{"formula": "Hf₅Ge₃", "sg": "P6₃/mcm, hexagonal", "case": "external pressure of 8 GPa", "xc": "r2SCAN meta-GGA", "lattice constant a [Å]": 7.820, "lattice constant c [Å]": 5.418, "density [g/cm³]": 12.85, "mean distance to the nearest neighbour [Å]": 2.687, "shortest distance from Ge to its first shell of neighbours [Å]": 2.679, "longest distance from Ge to its first shell of neighbours [Å]": 3.206, "experiment": "Hf5Ge3 (P63/mcm) at ambient pressure: a = 7.865 Å (polycrystal, powder X-ray diffraction)"}
{"formula": "VTe", "sg": "Cmcm, orthorhombic", "case": "(001) in-plane biaxial strain of +1%", "xc": "DFT (PBEsol)", "lattice constant a [Å]": 4.233, "lattice constant b [Å]": 7.259, "lattice constant c [Å]": 5.392, "density [g/cm³]": 7.158, "mean distance to the nearest neighbour [Å]": 2.737, "shortest distance from V to its first shell of neighbours [Å]": 2.696}
{"formula": "Ti₄TaC₅", "sg": "I4/m, tetragonal", "xc": "r2SCAN meta-GGA", "lattice constant a [Å]": 6.889, "lattice constant c [Å]": 4.360, "density [g/cm³]": 6.942, "mean distance to the nearest neighbour [Å]": 2.164, "shortest distance from Ti to its first shell of neighbours [Å]": 2.160, "longest distance from Ti to its first shell of neighbours [Å]": 2.191}
{"formula": "ZrSPo", "sg": "Pnma, orthorhombic", "case": "uniaxial strain ε = +3% along [100]", "xc": "r²SCAN+D3(BJ)", "lattice constant a [Å]": 6.826, "lattice constant b [Å]": 3.840, "lattice constant c [Å]": 13.24, "density [g/cm³]": 6.361, "mean distance to the nearest neighbour [Å]": 2.699, "shortest distance from Zr to its first shell of neighbours [Å]": 2.540}
{"formula": "C8H6BrN", "sg": "P-1", "xc": "HSE06+D3", "lattice constant a [Å]": 7.385, "lattice constant b [Å]": 7.857, "lattice constant c [Å]": 8.101, "density [g/cm³]": 1.708, "mean distance to the nearest neighbour [Å]": 1.201, "experiment": "a = 7.517, b = 7.838, c = 7.943 Å (single crystal, 296 K, single-crystal X-ray diffraction, on the paper's own axes)"}
{"formula": "PtCoNi2Si8", "sg": "R-3m", "case": "at 6 GPa", "xc": "r2SCAN meta-GGA", "lattice constant a [Å]": 3.800, "lattice constant c [Å]": 37.82, "density [g/cm³]": 6.279, "mean distance to the nearest neighbour [Å]": 2.280}
{"formula": "InAl5Sb6", "sg": "Pm", "case": "-0.5% biaxial strain in the (001) plane", "xc": "DFT (PBEsol)", "lattice constant a [Å]": 7.583, "lattice constant b [Å]": 4.384, "lattice constant c [Å]": 10.80, "density [g/cm³]": 4.532, "mean distance to the nearest neighbour [Å]": 2.672, "shortest distance from Sb to its first shell of neighbours [Å]": 2.640}
{"formula": "La₄RhAg₂In", "sg": "R3̄m, rhombohedral", "xc": "r2SCAN meta-GGA", "lattice constant a [Å]": 5.388, "lattice constant c [Å]": 25.84, "density [g/cm³]": 7.583, "mean distance to the nearest neighbour [Å]": 3.092}
{"formula": "CeZnIn", "sg": "P63/mmc", "case": "+1.5% biaxial strain in the (11-20) plane", "xc": "DFT (PBEsol)", "lattice constant a [Å]": 4.808, "lattice constant c [Å]": 6.953, "density [g/cm³]": 7.735, "mean distance to the nearest neighbour [Å]": 2.910, "shortest distance from Ce to its first shell of neighbours [Å]": 3.244, "longest distance from Ce to its first shell of neighbours [Å]": 3.476}
{"formula": "double perovskite Sr2AlTaO6", "sg": "Fm-3m", "xc": "HSE06 hybrid DFT", "lattice constant a [Å]": 7.785, "density [g/cm³]": 6.747, "mean distance to the nearest neighbour [Å]": 2.089, "experiment": "a = 7.795 Å (polycrystal)"}
{"formula": "TiWNiCu", "sg": "Pm, monoclinic", "xc": "r2SCAN meta-GGA", "lattice constant a [Å]": 5.624, "lattice constant b [Å]": 3.249, "lattice constant c [Å]": 5.933, "density [g/cm³]": 10.84, "mean distance to the nearest neighbour [Å]": 2.546, "β of the conventional cell [°]": 90.34}
{"formula": "Ag₂AuCu₅", "sg": "Amm2, orthorhombic", "case": "external pressure of 15 GPa", "xc": "r2SCAN meta-GGA", "lattice constant a [Å]": 3.707, "lattice constant b [Å]": 7.258, "lattice constant c [Å]": 7.519, "density [g/cm³]": 11.99, "mean distance to the nearest neighbour [Å]": 2.569, "shortest distance from Cu to its first shell of neighbours [Å]": 2.545}
{"formula": "Ag₂VPO₆", "sg": "C2/m, monoclinic", "xc": "HSE06 hybrid DFT", "lattice constant a [Å]": 12.60, "lattice constant b [Å]": 6.258, "lattice constant c [Å]": 6.394, "density [g/cm³]": 5.186, "mean distance to the nearest neighbour [Å]": 1.704, "β of the conventional cell [°]": 88.81, "experiment": "a = 12.431, b = 6.298, c = 6.3 Å (single crystal, single-crystal X-ray diffraction, on the paper's own axes)"}
{"formula": "Mn₂FeCoNi₂", "sg": "P3m1, trigonal", "xc": "r2SCAN meta-GGA", "lattice constant a [Å]": 4.030, "lattice constant c [Å]": 5.100, "density [g/cm³]": 7.917, "mean distance to the nearest neighbour [Å]": 2.460, "shortest distance from Co to its first shell of neighbours [Å]": 2.439, "longest distance from Co to its first shell of neighbours [Å]": 2.915}
{"formula": "AgC₂N₃", "sg": "Cmcm, orthorhombic", "xc": "r2SCAN meta-GGA", "remark": "doubtful", "lattice constant a [Å]": 3.531}
{"formula": "orthorhombic SrMoO₃", "xc": "DFT (PBEsol)", "lattice constant a [Å]": 5.585, "lattice constant b [Å]": 7.899, "lattice constant c [Å]": 5.588, "density [g/cm³]": 6.239, "mean distance to the nearest neighbour [Å]": 2.128, "shortest distance from Mo to its first shell of neighbours [Å]": 1.976, "experiment": "SrMoO3 (perovskite, Pm-3m): density 6.12 g/cm³ (from unit-cell volume)"}
{"formula": "Mg₄ZnCdO₆", "sg": "C2, monoclinic", "xc": "HSE06 hybrid DFT", "lattice constant a [Å]": 5.312, "lattice constant b [Å]": 9.152, "lattice constant c [Å]": 5.292, "density [g/cm³]": 5.093, "mean distance to the nearest neighbour [Å]": 2.079, "β of the conventional cell [°]": 109.9}
{"formula": "BaSrAg₂Au₂Sn₂Se₈", "sg": "P2, monoclinic", "case": "(001) in-plane biaxial strain of +1%", "xc": "HSE06 hybrid DFT", "lattice constant a [Å]": 7.084, "lattice constant b [Å]": 8.337, "lattice constant c [Å]": 7.900, "density [g/cm³]": 6.078, "mean distance to the nearest neighbour [Å]": 2.604, "shortest distance from Se to its first shell of neighbours [Å]": 2.450}
{"formula": "Mn2Co3Zn", "sg": "P-3m1", "xc": "r2SCAN meta-GGA", "lattice constant a [Å]": 4.061, "lattice constant c [Å]": 9.950, "density [g/cm³]": 8.228, "mean distance to the nearest neighbour [Å]": 2.472}
{"formula": "stannite-type Cu₂CdSnTe₄", "case": "(110) in-plane biaxial strain of -1.2%", "xc": "r2SCAN meta-GGA", "lattice constant a [Å]": 6.248, "lattice constant c [Å]": 12.23, "density [g/cm³]": 6.045, "mean distance to the nearest neighbour [Å]": 2.630, "shortest distance from Te to its first shell of neighbours [Å]": 2.568, "longest distance from Te to its first shell of neighbours [Å]": 2.832, "experiment": "unstrained Cu2CdSnTe4 (tetragonal, I-42m): a = 6.198, c = 12.256 Å, density 6.1318 g/cm³ (calculated from lattice parameters, X-ray diffraction)"}
{"formula": "Co2NiCu3Sn2", "sg": "Pm", "case": "-1% uniaxial strain along [001]", "xc": "DFT (PBEsol)", "lattice constant a [Å]": 4.658, "lattice constant b [Å]": 4.229, "lattice constant c [Å]": 5.262, "density [g/cm³]": 9.684, "mean distance to the nearest neighbour [Å]": 2.548, "shortest distance from Co to its first shell of neighbours [Å]": 2.520}
{"formula": "In₅P₄As", "sg": "R3̄m, rhombohedral", "xc": "r2SCAN meta-GGA", "lattice constant a [Å]": 3.906, "lattice constant c [Å]": 48.09, "density [g/cm³]": 6.059, "mean distance to the nearest neighbour [Å]": 2.745}
{"formula": "Ti₅In₃", "sg": "Cmmm, orthorhombic", "xc": "DFT (PBEsol)", "lattice constant a [Å]": 8.349, "lattice constant b [Å]": 8.404, "lattice constant c [Å]": 4.108, "density [g/cm³]": 6.726, "mean distance to the nearest neighbour [Å]": 2.883}
{"formula": "Ca₂MnO₃", "sg": "Immm, orthorhombic", "case": "uniaxial strain ε = +2.4% along [010]", "xc": "r2SCAN meta-GGA", "lattice constant a [Å]": 3.282, "lattice constant b [Å]": 4.832, "lattice constant c [Å]": 9.823, "density [g/cm³]": 3.904, "mean distance to the nearest neighbour [Å]": 2.279, "shortest distance from O to its first shell of neighbours [Å]": 2.249}